- C$_{2}$K$_{2}$Pd (P-3m1, #164), constrained to the Rb$_{2}$PdC$_{2}$ lattice: GW (G₀W₀@PBE) calculated E$_{g}$ (direct) 1.767 eV [observed: unstrained C2K2Pd (P-3m1): smallest direct gap 2.55 eV (powder, diffuse reflectance)]